Simulation summary

* Zn₄B₆O₁₃ [I4̄3m, no. 217]: PBEsol computed max. energy gap near EF 3.518 eV, computed gap between the highest occupied and lowest unoccupied levels 3.518 eV [experiment: band gap 5.71 eV (UV cutoff edge in transmission)]
* Ti₄MoC₄ [I4/m, no. 87]: r²SCAN lattice constant a 6.808 Å, lattice constant c 4.350 Å, mass density 5.527 g cm⁻³, ⟨dNN⟩ 2.067 Å, mean Ti–neighbor distance (5 nearest neighbors) 2.150 Å
* In₆N₄PAs [P3m1, no. 156], neutral As antisite on the In site (site 5 of 6), cell size N_atoms = 36: r²SCAN (remark: doubtful) net spin magnetic moment per cell 0.315 μ_B, largest single-site spin moment (m_max) 0.051 μ_B
* AuInSn [P6₃mc, no. 186], substitutional Li on the Au site, 1 of 8 replaced: r²SCAN DOS within ~0.4 eV of EF 0.381 states/eV per atom
* Sc₂HfB₆ [P6/mmm, no. 191], neutral Sc vacancy defect, pure-element reservoirs, 27-atom supercell: AM05 (remark: doubtful: it includes the strain energy of another functional's geometry) energy of formation 5.70 eV
* Ti3C2Si [P63/mmc], S substituting for C, 1 in 16: HSE06 ΔE_sub 0.63 eV
* Bi₂STeI₂, substitutional Br on the I site (site 2 of 2) in a sheet, 1 of 12 replaced: PET-OMat-S (machine-learned potential) ΔE_sub -0.38 eV
* Mn₅Ga₆ [Immm, no. 71], (001) slab, slab thickness = 11.8 Å: r²SCAN E_surf 1.08 J/m2